Computed values

r²SCAN run on Cd2Hg2SeTe3 (Pm), Ag substituting for Cd (next to 1 Se and 3 Te), 1 in 8 finished: lattice constant a = 7.921 Å, lattice constant b = 4.536 Å, lattice constant c = 7.918 Å, mean distance from the doped site to its 4 nearest neighbours = 2.737 Å, change in volume per atom = -0.904 %
r²SCAN+rVV10 run on rhombohedral In3Te4 (R-3m), cobalt incorporated on the indium sublattice (site 1 of 2), 1 out of 12 finished: lattice constant a = 4.248 Å, lattice constant c = 40.25 Å, mean distance from the doped site to its 6 nearest neighbours = 2.653 Å, change in volume per atom = -3.120 %
HSE run on CaLa2RuO6 (P21/c), neutral La interstitial, 40-atom cell, from the pure elements (remark: doubtful: it includes the strain energy of another functional's geometry) finished: defect formation energy = 2.20 eV
r²SCAN+SOC run on monoclinic Ba3Ga2 (C2/c) (remark: doubtful: it includes the strain energy of another functional's geometry) finished: energy of formation = -0.40 eV/atom
DFT-LDA run on tetragonal Ga2S2Te (I41md), copper incorporated on the gallium sublattice, 1 out of 16 (remark: doubtful: the moment doesn't fit the electron count, so bands are partly filled on this k-mesh) finished: net spin moment of the cell = 1.833 μB, largest spin moment on one atom = 0.308 μB
PET-OMat-S (machine-learned potential) run on hexagonal As2La2Pt (P63/mmc) finished: volume = 25.5 Å³/atom
GGA-PBEsol run on tetragonal BaIrNiSi2 (I-4m2), silver incorporated on the iridium sublattice, 1 out of 5 finished: substitution energy = 1.92 eV
PET-OMAD-S (machine-learned potential) run on orthorhombic N2TiV3 (Imma) finished: volume = 10.7 Å³/atom
r²SCAN run on rhombohedral B2CdGeO6 (R-3), indium incorporated on the boron sublattice, 1 out of 8 finished: substitution energy = 4.75 eV
r²SCAN+D3(BJ) run on monoclinic Cl4NaOTa (C2/m), two-dimensional crystal, layer number N = 1 finished: energy of formation = -2.02 eV/atom
GGA-PBEsol run on rhombohedral CaIn4O9Sr2 (R32) (remark: doubtful) finished: hole mass (harmonic mean over directions) = 1.536 m_e
r²SCAN run on tetragonal Al (I4/mmm), ruthenium on a lattice site, 1.56% Ru substitution finished: lattice constant a = 2.815 Å, lattice constant c = 3.989 Å, mean distance from the doped site to its 12 nearest neighbours = 2.745 Å, change in volume per atom = -0.670 %
PBEsol+SOC run on tetragonal Pd2PrSi2 (I4/mmm), lithium incorporated on the palladium sublattice, 25% Li substitution (remark: not the ground state) finished: net spin moment of the cell = 3.865 μB, largest spin moment on one atom = 1.807 μB, largest orbital moment on one atom, in size = 1.592 μB
r²SCAN run on Y2MnNi4P3 (P-4m2), neutral P vacancy (4-fold site), 40-atom cell finished: density of states within about 0.4 eV of the Fermi level = 0.577 states/eV per atom, spin polarisation near the Fermi level = 1.09 %, net spin moment of the cell = 15.37 μB, largest spin moment on one atom = 3.715 μB
r²SCAN run on tetragonal CuMnSi4V10 (I-42m) finished: volume = 12.5 Å³/atom
r²SCAN+SOC run on tetragonal AuRuZn2 (P4/mmm), neutral zinc vacancy, 32 atoms per supercell, pure elements as reference (remark: doubtful: it includes the strain energy of another functional's geometry) finished: defect formation energy = 2.24 eV
GGA-PBEsol run on orthorhombic Ta2W (Cmcm) finished: energy of formation = -0.07 eV/atom
GGA-PBEsol run on K2OsO2Cl4 (I4/mmm) finished: volume = 23.4 Å³/atom; vs measured: volume = 23.76 Å³/atom (diffraction)
HSE run on rhombohedral F3K3O3W (R3), chlorine incorporated on the oxygen sublattice, 1 out of 9 finished: computed widest gap near the Fermi level = 3.506 eV, computed gap between filled and empty levels = 2.587 eV, net spin moment of the cell = 1 μB; vs measured: undoped F3K3O3W (monoclinic, Cm): band gap = 4.3 eV (298 K, minimum energy of interband transitions)
HSE run on tetragonal Ru3W(100) (I4/mmm), film 9.5 angstroms in thickness (remark: doubtful: it includes the strain energy of another functional's geometry) finished: surface energy = 3.40 J/m2
r²SCAN run on beta-O7Si2Y2, niobium incorporated on the silicon sublattice, 1 out of 6 finished: substitution energy = 2.59 eV
r²SCAN run on Ta6Fe7 (R-3m), (10-11) surface, 4.1 Å film finished: work function = 4.07 eV
MGGAC run on monoclinic AsBiTe2Y4 (P2/m), neutral bismuth vacancy, 32-atom simulation cell finished: density of states within about 0.4 eV of the Fermi level = 0.436 states/eV per atom
DFT-LDA run on cubic CuMgPdZr(110) (F-43m), film 6.8 angstroms in thickness (remark: doubtful: it includes the strain energy of another functional's geometry) finished: surface energy = 1.59 J/m2